Calculated properties

IIn, (010)-oriented slab, thickness ≈ 12 Å, K substituted for the outermost In | GGA-PBE | electron affinity: 2.35 eV
BaP2Ru2 (No. 139) | GGA-PBEsol | density of states within about 0.2 eV of the Fermi level: 0.324 states/eV per atom
C5Nb2Ta3 (No. 8) | LAK | density of states within about 0.4 eV of the Fermi level: 0.700 states/eV per atom
HfSe6Sn2 (No. 12) | GLLB-SC | hole mass (harmonic mean over directions): 0.309 m_e
HfLi2N2(10-11) slab (No. 164), 10.0 Å thick film | PW91 | electron affinity: 2.01 eV
Ge3Si3N8 (P31c), neutral N vacancy (next to 1 Ge and 2 Si), 28-atom cell | DFT-LDA (remark: doubtful) | net spin moment of the cell: 0.496 μB | largest spin moment on one atom: 0.079 μB
O3-FeNaO2(11-20) slab, 4.6 Å thick film | PET-OMat-S (machine-learned potential) (remark: not the ground state) | surface energy: 1.23 J/m²
HfO4Ti (No. 113) | DFT-LDA | lattice constant a: 4.666 Å | lattice constant c: 6.112 Å | density: 7.247 g/cm³ | mean distance to the nearest neighbour: 1.957 Å | shortest distance between two atoms: 1.933 Å [expt.: HfO4Ti (Pbcn): density 7.21 g/cm³]
AlNi, (110)-oriented slab, thickness ≈ 10 Å, Fe substituted for the outermost Al | RPBE | density of states within about 0.2 eV of the Fermi level: 0.721 states/eV per atom | spin polarisation near the Fermi level: -37.15 % | largest spin moment on one atom: 3.098 μB
alpha-AgF2 | PBE+D3(BJ) | density of states within about 0.4 eV of the Fermi level: 0.560 states/eV per atom
Cl4Zr (No. 13) | TPSS | calculated band gap: 3.75 eV
wurtzite BeO(10-10) slab (No. 186), 9.3 Å thick film | SevenNet-0 (machine-learned potential) | surface energy: 1.22 J/m²
Ge4TiV(110) slab (No. 22), 4.2 Å thick film | GGA-PBEsol | work function: 4.54 eV
alpha-N4Si3 | vdW-DF-cx | calculated widest gap near the Fermi level: 4.570 eV | calculated gap between filled and empty levels: 4.570 eV [expt.: optical gap 5.6 eV (powder, diffuse reflectance edge)]
O9Pb3Ti2Zr (No. 25) | r2SCAN+rVV10 | calculated widest gap near the Fermi level: 2.434 eV | calculated gap between filled and empty levels: 2.434 eV
CdIn2Se4(101) slab (No. 121), 10.6 Å thick film | HSE06@PBE | electron affinity: 4.61 eV
AgAl5Cu4(010) slab (No. 8), 6.1 Å thick film | GGA-PBEsol | density of states within about 0.2 eV of the Fermi level: 0.319 states/eV per atom
Al3La2O12ScY2 (No. 81) | PBE+rVV10L (remark: doubtful: it includes the strain energy of another functional's geometry) | energy of formation: -3.40 eV per atom
sulvanite-type Cu3Se4Ta (No. 215) | GGA-PBEsol | mean electronic relative permittivity: 7.520 | long-wavelength refractive index (mean over directions): 2.742 | birefringence (extraordinary less ordinary index): 0.000
WMoN (Imma), (110) surface, 7.4 Å film | GGA-PBE | work function: 4.28 eV
CdO4Zn3 (No. 215) | GGA-PBEsol (remark: doubtful: the gap is so narrow that the bands may be inverted) | mean electron mass: 0.05 electron masses
Ba2LaNbO6 (No. 12) | AM05 | calculated smallest direct gap: 3.083 eV
AsNa2PRe2 (No. 99), +3% biaxial strain in the (001) plane | DFT-LDA | density of states within about 0.4 eV of the Fermi level: 0.591 states/eV per atom
wurtzite CdO (P63mc), (11-20) surface, 7.3 Å film | GGA-PBEsol | ionization potential: 6.00 eV